A15 Mo3Ga; SCAN; E_f -0.19 eV atom⁻¹ [expt.: formation enthalpy -66.4 kJ/mol, or -0.172 eV/atom (powder, high-temperature direct synthesis calorimetry)]
ErAu2 [I4/mmm, tetragonal]; r2SCAN+D4; unit cell dimension a 3.671 Å; unit-cell parameter c 8.911 Å [expt.: a = 3.662, c = 8.92 Å (MoSi2 type)]
almandine (Fe3Al2Si3O12); RPBE; Fe spin magnetic moment m_s 3.49 μ_B
ZrTe3O8 [Ia-3]; revPBE+D3; optical permittivity ε_opt 5.06
Ti2Ag [I4/mmm, tetragonal]; LDA; unit cell dimension a 2.847 Å; unit-cell parameter c 11.850 Å [expt.: a = 2.96, c = 11.85 Å (MoSi2 type (C11b), converted to the accepted unit cell)]
MgTe2O5 [Pbcn, orthorhombic]; HSE06+D3; E_f -1.53 eV atom⁻¹
BaSnS2 [P2_1/c, monoclinic]; r2SCAN0; calculated VBM–CBM gap 3.16 eV [expt.: band gap 2.4 eV (monoclinic)]
chalcopyrite CuGaTe2; revPBE+D3; unit cell dimension a 5.974 Å; unit-cell parameter c 11.911 Å [expt.: a = 6.016, c = 11.927 Å (chalcopyrite)]
MoSi2-type Hf2Cu [I4/mmm, tetragonal]; BEEF-vdW; average volume per atom 18.9 Å^3/atom [expt.: volume 18.64 Å³/atom (diffraction)]
ScNi [Pm-3m, cubic]; AM05; E_f -0.48 eV atom⁻¹ [expt.: formation enthalpy -89.3 kJ/mol (give or take 0.024, by direct synthesis calorimetry)]
Ti2AlN [P63/mmc]; HSE06+D3; Debye characteristic temperature 818 K [expt.: Debye temperature 600 K (211 MAX phase, diffraction)]
D019 YAl3 [P6_3/mmc, hexagonal]; r2SCAN; atomization energy per atom 4.19 eV atom⁻¹